Simulation summary

1. orthorhombic Mg1 O3 Zn2 (Amm2, orthorhombic): DFT-LDA computed max. energy gap near E$_{F}$ 1.154 eV, computed energy gap between occupied and unoccupied states 1.154 eV; vs measured: Mg1 O3 Zn2 (alloy, P63mc): band gap 3.99 eV (film, optical transmission)
2. orthorhombic CsTlBr$_{4}$ (cesium tetrabromothallate(III)) (P2$_{1}$2$_{1}$2$_{1}$, orthorhombic), substitutional Se impurity at the Br site (site 1 of 4), 3.12% Se: HSE computed max. energy gap near E$_{F}$ 1.985 eV, computed energy gap between occupied and unoccupied states 1.985 eV, M$_{tot}$ per cell 1 μB, largest local magnetic moment (spin contribution) 0.606 μB
3. orthorhombic Ag1 S1 Sb1 (Pnma, orthorhombic): HISS+SOC computed max. energy gap near E$_{F}$ 1.068 eV, computed energy gap between occupied and unoccupied states 1.068 eV
4. monoclinic Pd1 S2 Se1 Si1 (C2/m, monoclinic), substitutional As impurity at the Se site, 1 in 6: HSE03 computed max. energy gap near E$_{F}$ 0.857 eV, computed energy gap between occupied and unoccupied states 0.857 eV, M$_{tot}$ per cell 1 μB, largest local magnetic moment (spin contribution) 0.170 μB
5. Cu2ZnSiS2Te2 (C2), Se substituting for S, 1 in 8: GGA-PBEsol computed max. energy gap near E$_{F}$ 0.660 eV, computed energy gap between occupied and unoccupied states 0.660 eV
6. monoclinic Ba2 F6 O1 Ti1 (Cc, monoclinic), substitutional Cl impurity at the F site (site 2 of 6), 1 in 24: DD-RSH-CAM computed max. energy gap near E$_{F}$ 7.820 eV, computed energy gap between occupied and unoccupied states 7.820 eV
7. β-bismuth tetratitanate, substitutional In impurity at the Ti site (site 2 of 2), 1 in 8: GGA-PBEsol computed max. energy gap near E$_{F}$ 2.505 eV, computed energy gap between occupied and unoccupied states 0.000 eV; vs measured: undoped Bi2Ti4O11 (monoclinic, C2/c): optical gap 3.24 eV (powder, UV-Vis diffuse reflectance)
8. triclinic ordered InP$_{0.75}$Sb$_{0.25}$ (P1, triclinic), neutral In vacancy (site 2 of 4), 32-atom cell: HSE computed max. energy gap near E$_{F}$ 0.624 eV, computed energy gap between occupied and unoccupied states 0.000 eV
9. AgS2 (Cc): SCAN0 computed max. energy gap near E$_{F}$ 3.508 eV, computed energy gap between occupied and unoccupied states 3.508 eV
10. rhombohedral Bi1 Lu1 O3 (R3c, rhombohedral): HSE computed max. energy gap near E$_{F}$ 4.410 eV, computed energy gap between occupied and unoccupied states 4.410 eV
11. KBO2 (R-3c), neutral O vacancy (4-fold site), 48-atom cell: HSEsol computed max. energy gap near E$_{F}$ 4.597 eV, computed energy gap between occupied and unoccupied states 4.597 eV
12. InGaAlP3 (P21): DSH computed max. energy gap near E$_{F}$ 2.458 eV, computed energy gap between occupied and unoccupied states 2.458 eV
13. orthorhombic Al1 Rb1 S2 (Ama2, orthorhombic), neutral Al vacancy, 48-atom cell: HISS computed max. energy gap near E$_{F}$ 3.169 eV, M$_{tot}$ per cell 1 μB, largest local magnetic moment (spin contribution) 0.231 μB
14. triclinic ordered Hg$_{0.5}$Zn$_{0.5}$Se (P1, triclinic): HSE computed max. energy gap near E$_{F}$ 0.877 eV, computed energy gap between occupied and unoccupied states 0.877 eV
15. monoclinic In1 K2 Na1 P2 (C2/c, monoclinic), substitutional Se impurity at the P site, 1 in 8: r²SCAN (remark: doubtful: the moment doesn't fit the electron count, so bands are partly filled on this k-mesh) computed max. energy gap near E$_{F}$ 1.409 eV, computed energy gap between occupied and unoccupied states 0.000 eV
16. monoclinic Cd4 Hg1 Se8 Zn3 (Cm, monoclinic), neutral Cd vacancy (site 1 of 4), 32-atom cell: r2SCAN+SOC computed max. energy gap near E$_{F}$ 0.913 eV, computed energy gap between occupied and unoccupied states 0.000 eV
17. Ba2OsBiO6 (R-3): r2SCAN+D3(BJ) (remark: not the ground state) computed max. energy gap near E$_{F}$ 1.046 eV, computed energy gap between occupied and unoccupied states 1.046 eV
18. tetragonal Ca2 H4 Pd1 (I4/mmm, tetragonal), neutral Pd vacancy, 35-atom cell: HSEsol computed max. energy gap near E$_{F}$ 1.397 eV, computed energy gap between occupied and unoccupied states 1.397 eV
19. rhombohedral Ba2 La1 O6 Ru1 (R$\bar{3}$, rhombohedral), substitutional Se impurity at the O site, 1 in 18: HSE (remark: not the ground state) computed max. energy gap near E$_{F}$ 1.463 eV, computed energy gap between occupied and unoccupied states 1.463 eV, M$_{tot}$ per cell 9 μB, largest local magnetic moment (spin contribution) 1.868 μB
20. Al6PAs5 (C222), neutral P-on-Al antisite (next to 3 As and 1 P), 48-atom cell: M06 (remark: doubtful) computed max. energy gap near E$_{F}$ 1.582 eV
21. LaOH (R-3m), Cl substituting for O, 1 in 8: HSE computed max. energy gap near E$_{F}$ 2.537 eV, computed energy gap between occupied and unoccupied states 1.018 eV, M$_{tot}$ per cell 1 μB, largest local magnetic moment (spin contribution) 0.051 μB
22. InGa2P2Sb (Cm), neutral P vacancy (next to 2 Ga and 2 In), 36-atom cell: HSE computed max. energy gap near E$_{F}$ 0.481 eV, computed energy gap between occupied and unoccupied states 0.000 eV
23. cubic Br6 Cs2 V1 (Fm$\bar{3}$m, cubic), substitutional In impurity at the vanadium site, 1 in 4: N12-SX (remark: doubtful) computed max. energy gap near E$_{F}$ 1.271 eV
24. monoclinic Ag2 In2 S3 Se1 (C2, monoclinic), substitutional Ga impurity at the In site, 1 in 12: DD-RSH-CAM computed max. energy gap near E$_{F}$ 1.793 eV, computed energy gap between occupied and unoccupied states 1.793 eV
25. orthorhombic ordered Hf$_{0.5}$Ti$_{0.5}$O$_{2}$ (Pnc2, orthorhombic): evGW0@PBEsol computed max. energy gap near E$_{F}$ 5.661 eV, computed energy gap between occupied and unoccupied states 5.661 eV; vs measured: Hf0.5Ti0.5O2 (orthorhombic, Pbcn): optical gap 3.42 eV (nanostructure, nanocrystalline sputtered film, allowed indirect transition, optical transmission)
26. monoclinic Ge7 S3 Se4 (Cm, monoclinic), neutral Ge vacancy (site 5 of 7), 42-atom cell: GGA-PBEsol computed max. energy gap near E$_{F}$ 0.246 eV, computed energy gap between occupied and unoccupied states 0.000 eV
27. H4MnPO5F (P-1), neutral O vacancy (site 5 of 5), 24-atom cell: HSE computed max. energy gap near E$_{F}$ 4.884 eV, computed energy gap between occupied and unoccupied states 4.884 eV, M$_{tot}$ per cell 10 μB, largest local magnetic moment (spin contribution) 4.624 μB
28. cubic Cl6 Cs1 V1 (F$\bar{4}$3m, cubic): PBEsol+U computed max. energy gap near E$_{F}$ 1.163 eV, computed energy gap between occupied and unoccupied states 1.163 eV
29. BaTiO3 (Amm2), Te substituting for Ti, 1 in 6: DD-RSH-CAM computed max. energy gap near E$_{F}$ 3.584 eV, computed energy gap between occupied and unoccupied states 3.584 eV; vs measured: undoped BaTiO3 (perovskite, P4mm): band gap 3.3 eV (approximate)
30. rhombohedral Ge3 Si4 (R$\bar{3}$m, rhombohedral): r²SCAN computed max. energy gap near E$_{F}$ 0.614 eV, computed energy gap between occupied and unoccupied states 0.614 eV
31. Ga4Al4Te3Se5 (P3m1): DSH computed max. energy gap near E$_{F}$ 1.603 eV, computed energy gap between occupied and unoccupied states 1.603 eV
32. chalcopyrite cadmium silicon arsenide (I$\bar{4}$2d, tetragonal): DD-r2SCANH computed max. energy gap near E$_{F}$ 1.497 eV, computed energy gap between occupied and unoccupied states 1.497 eV; vs measured: band gap 1.55 eV (chalcopyrite)